When CdSnO$_{2}$ (P4mm, no. 99) (under 2 GPa) is calculated with SevenNet-l3i5+D3(BJ) (machine-learned potential) (remark: without LO-TO splitting), the maximum zone-center phonon frequency (no LO-TO splitting) is 432 cm-1.
We ran DFT (PBEsol) on rock-salt AgCl (Fm-3m, no. 225) (remark: without LO-TO splitting) and found that its maximum zone-center phonon frequency (no LO-TO splitting) is 117 cm-1. In experiments on it, the highest zone-centre phonon is 105 cm⁻¹ (290 K, far-infrared reflection).
When ordered MoS$_{0.5}$SeTe$_{0.5}$ (P3m1, no. 156) is calculated with DFT-LDA (remark: without LO-TO splitting), the maximum zone-center phonon frequency (no LO-TO splitting) is 426 cm-1.
When a sheet of TaSbBr is calculated with MACE-MPA-0 (machine-learned potential) (remark: without LO-TO splitting), the maximum zone-center phonon frequency (no LO-TO splitting) is 146 cm-1.
We ran MACE-MPA-0 (machine-learned potential) on FeAl$_{2}$ (I4/mmm, no. 139) (lattice fixed to that of RuAl$_{2}$) (remark: without LO-TO splitting) and found that its maximum zone-center phonon frequency (no LO-TO splitting) is 333 cm-1.
We ran PET-OMat-S (machine-learned potential) on Hf$_{2}$Nb (P-3m1, no. 164) (remark: without LO-TO splitting) and found that its maximum zone-center phonon frequency (no LO-TO splitting) is 189 cm-1.
We ran CHGNet 0.3.0+D3(BJ) (machine-learned potential) on S (P3$_{1}$21, no. 152) (remark: without LO-TO splitting) and found that its maximum zone-center phonon frequency (no LO-TO splitting) is 474 cm-1. As measured, S (Fddd) has a highest zone-centre phonon of 476.8 cm⁻¹ (vibrational spectroscopy below 20 K).
We ran DFT (PBE) on Ag$_{3}$NbSe$_{4}$ (P-43m, no. 215) (remark: without LO-TO splitting) and found that its maximum zone-center phonon frequency (no LO-TO splitting) is 274 cm-1.